{"compound": "MgSiO3 (magnesium metasilicate)", "space_group": "C2/m", "system": "+2% biaxial strain in the (001) plane", "method": "DFT-PBEsol", "V/N [A^3/atom]": 9, "experiment": "unstrained MgSiO3 (Pbca): volume = 10.41 Å³/atom (diffraction)"}
{"compound": "Ga8PAs6Sb", "space_group": "Pmm2", "system": "-1% biaxial strain in the (001) plane", "method": "PET-OMAD-S (machine-learned potential)", "V/N [A^3/atom]": 23}
{"compound": "wurtzite lithium fluoride", "method": "DFT-PBEsol", "V/N [A^3/atom]": 10, "experiment": "LiF (Fm-3m): volume = 8.17 Å³/atom (diffraction)"}
{"compound": "ordered InAs0.5P0.5", "space_group": "P3m1", "system": "-1% biaxial strain in the (0001) plane", "method": "GFN1-xTB (tight binding)", "V/N [A^3/atom]": 27}
{"compound": "ZrTaCSi", "space_group": "P4/mmm", "method": "MACE-MPA-0 (machine-learned potential)", "V/N [A^3/atom]": 15}
{"compound": "In3BP4", "space_group": "P-43m", "system": "at 0.5 GPa", "method": "DFT-PBE", "V/N [A^3/atom]": 22}
{"compound": "Sr2ZrHfO6", "space_group": "I4/m", "method": "DFT-PBEsol", "V/N [A^3/atom]": 14}
{"compound": "HfZrS2Se2", "space_group": "P1", "system": "P1 order with 67% unlike pairs", "method": "DFT-PBEsol", "V/N [A^3/atom]": 30}
{"compound": "Fe3CoPt3Ni5", "space_group": "Pmmm", "method": "DFT-PBEsol", "V/N [A^3/atom]": 12}
{"compound": "KNaNiF5", "space_group": "C2/m", "method": "PBE+U", "V/N [A^3/atom]": 14}
{"compound": "InBN2", "space_group": "R3", "method": "PBE+D3(BJ)", "V/N [A^3/atom]": 12}
{"compound": "Ti3Co3Si2Ge", "space_group": "P-6", "system": "+1% biaxial strain in the (0001) plane", "method": "DFT-PBEsol", "V/N [A^3/atom]": 13}
{"compound": "CsSnI2Br", "space_group": "Imma", "system": "C2/m order", "method": "DFT-r2SCAN", "V/N [A^3/atom]": 45}
{"compound": "EuPbHfTiO6", "space_group": "F-43m", "method": "DFT-PBE", "V/N [A^3/atom]": 13}
{"compound": "GaTaCGe", "space_group": "R3m", "method": "PET-OMAD-S (machine-learned potential)", "V/N [A^3/atom]": 17}
{"compound": "Zr3Sn", "space_group": "Fm-3m", "method": "DFT-PBEsol", "V/N [A^3/atom]": 21, "experiment": "Zr3Sn (Pm-3n): volume = 22.31 Å³/atom (diffraction)"}